First-principles data

YScGaN3 [P3m1, no. 156], constrained to the YScInN3 lattice; GGA-PBE; calculated band-gap energy: 1.0 eV
WSSe [P-3m1, no. 164]; MS2; calculated band-gap energy: 0.8 eV; vs experiment: WSSe (P3m1): optical gap = 1.9 eV (film, 1 layer, 0 K, photoluminescence)
Ag2CuSn [Pm, no. 6]; MS2; calculated band-gap energy: 0.0 eV
Ba8Bi4OH2 [I4/mmm, no. 139]; HSE; calculated band-gap energy: 1.0 eV
Cd2AsCl [P3m1, no. 156], external pressure of 3 GPa; GGA-PBEsol; calculated band-gap energy: 0.0 eV
PbGeSiN4 [I212121, no. 24], constrained to the SnGeSiN4 lattice; HSE06@PBE; calculated band-gap energy: 2.0 eV
AgCuPdSn [R3m, no. 160], external pressure of 12 GPa; PBEsol+D3(BJ); calculated band-gap energy: 0.0 eV
LiPF6 [R-3, no. 148], biaxially strained by +3% in the (0001) plane; HSE06@PBE; calculated band-gap energy: 9.9 eV
NaMnAs [P4/nmm, no. 129], biaxially strained by -2.4% in the (110) plane; GGA-PBEsol; calculated band-gap energy: 0.2 eV
SnGeO4 [I-4m2, no. 119]; HSE; calculated band-gap energy: 2.7 eV
Ga2AlN3 [Immm, no. 71], ε_[100] = -3%, uniaxial; WC; calculated band-gap energy: 1.1 eV; vs experiment: Ga2AlN3 (alloy, P63mc): band gap = 4.09 eV (film, photoluminescence peak)
In4N3As [Amm2, no. 38], biaxially strained by +2% in the (010) plane; LAK; calculated band-gap energy: 0.0 eV
GaB5N5P [Cm, no. 8]; GFN1-xTB (tight binding) (remark: doubtful: the gap is so narrow that the bands may be crossed or inverted); calculated band-gap energy: 0.1 eV
InSb [Pmmn, no. 59], biaxially strained by +1% in the (100) plane; r²SCAN; calculated band-gap energy: 0.0 eV; vs experiment: unstrained InSb (cubic, F-43m): band gap = 0.18 eV (300 K)
Pb2HfZrO6 [P4/mmm, no. 123]; HSE06@PBE; calculated band-gap energy: 3.5 eV
Ge2SeTe [Pmn21, no. 31]; GW (G0W0@PBEsol); calculated band-gap energy: 0.6 eV